Calculated properties

| Formula | Symmetry | System | measured | Method | Remark | Result |
|---|---|---|---|---|---|---|
| KNaSr2Cl6 | R3 | -2.4% biaxial strain in the (10-10) plane, other dimensions held | - | DFT (PBEsol) | - | m_e* 0.43 mₑ |
| V2Mo2STe7 | P3m1 | +1% strain along the [0001] axis, no transverse cell relaxation | - | TASK | - | density of states within about 0.4 eV of the Fermi energy 0.311 states/eV per atom; spin polarization ratio near the Fermi energy 25.54 %; largest single-site spin moment (m_max) 1.647 Bohr magnetons |
| C2N2Te2 | P212121 | - | - | rev-vdW-DF2 | - | atomic volume 23 Å³/atom |
| CoPdPtFe | I-4m2 | - | - | PBEsol+DMFT | - | maximum long-time d-shell magnetic moment in the paramagnetic phase 2.719 Bohr magnetons; largest equal-time local magnetic moment of any d shell 2.900 Bohr magnetons |
| chalcopyrite CdGeAs2 | I-42d | -1.2% equibiaxial strain in (100) | unstrained CdGeAs2 (I-42d): band gap 0.53 eV | DFT (PBEsol) | - | calculated energy gap 0.0 eV |
| RhSeSO8 | Cm | at 4 GPa | - | DFT-LDA | - | magnetization M 0.1 Bohr magnetons per atom |
| SnAg4Sc5 | P4/mmm | - | - | HSE06 hybrid DFT | - | atomic volume 21 Å³/atom |
| Mg5SrP4 | P-3m1 | [11-20]–[0001] shear strain: +0.75% | - | DFT (PBEsol) | - | strain energy 0.140 meV per atom; shear stress 0.287 GPa |
| Cu3La3Sb4 | I-43d | +1.5% equibiaxial strain in (110) | - | HSE06 hybrid DFT | - | calculated E_g^dir 0.504 eV; median optical transition energy 2.581 eV |
| IrAlO4 | I41md | +2% uniaxial strain along [110], other dimensions held | - | r2SCAN meta-GGA | - | density of states within about 0.4 eV of the Fermi energy 0.321 states/eV per atom; strain energy 3.831 meV per atom; uniaxial tensile stress (negative in compression) 6.680 GPa |
| U2Pt2Sn | P4/mbm | +4.5% shear strain between [100] and [001] | - | DFT-LDA | - | magnetization M 0.7 Bohr magnetons per atom |
| Co5Rh4 | I4/mmm | - | - | PET-OMat-S (machine-learned potential) | - | G_VRH 95.17 GPa; Hill-averaged Young's modulus 220.7 GPa; elastic stiffness c11 262.4 GPa; elastic stiffness c12 -8.05 GPa; elastic stiffness c13 71.12 GPa; elastic stiffness c33 179.5 GPa |
| Hf8CoPd3 | P4/mmm | - | - | v2-sregTM | - | magnetization M 0.1 Bohr magnetons per atom |
| Ni9Pt2Co | P4/mmm | - | - | r2SCAN meta-GGA | - | cell length a 3.601 angstrom; c 10.62 angstrom; ρ_calc 11.78 g/cm^3; mean nearest-neighbor separation 2.495 angstrom; distance from platinum to the closest atom in its first coordination shell 2.547 angstrom; maximum distance from Pt to its first-shell neighbors 2.576 angstrom |
| Lu3PdNi2 | P4/mmm | - | - | MACE-MPA-0 (machine-learned potential) | - | elastic stiffness c44 31.49 GPa; ν_VRH 0.329; speed of sound (longitudinal, polycrystalline) 3.600 km/s; aggregate shear-wave velocity V_S 1.816 km/s; Debye temperature Θ_D from the average sound velocity 227.5 K |
| Zn6Te5S | I222 | - | - | DFT (PBEsol) | - | E_form -0.3 eV/atom |
| Hf3TiRh4As4 | Pm | - | - | HSE06 hybrid DFT | - | E_form -1.2 eV/atom |
| Y3C2 | R-3m | - | - | r2SCAN meta-GGA | - | atomic volume 21 Å³/atom |
| Ge2SeTe | R3m | R3m-ordered, unlike-pair fraction 55% | - | TPSS | doubtful: it includes the strain energy of another functional's geometry | ΔE relative to the R3m ordered structure (40% unlike pairs) 5.603 meV per atom |
| ZrWV2C4 | C2/m | - | - | BEEF-vdW | - | E_form -0.4 eV/atom |
| MnB2GeO6 | R-3 | FM spin arrangement | - | r2SCAN meta-GGA | doubtful | reciprocal of the direction-averaged inverse hole effective mass 3.354 mₑ |
| SbSO | I4/mmm | - | - | HSE06 hybrid DFT | doubtful | calculated E_g^dir 1.470 eV |
| CuAu-ordered GaInP2 | - | - | GaInP2 (alloy, F-43m): electron mass 0.092 m_e (film, optically detected cyclotron resonance) | r2SCAN meta-GGA | - | m_e* 0.11 mₑ |
| Y4In3BN8 | P3m1 | at 2.5 gigapascals | - | r2SCAN meta-GGA | - | m_e* 0.13 mₑ |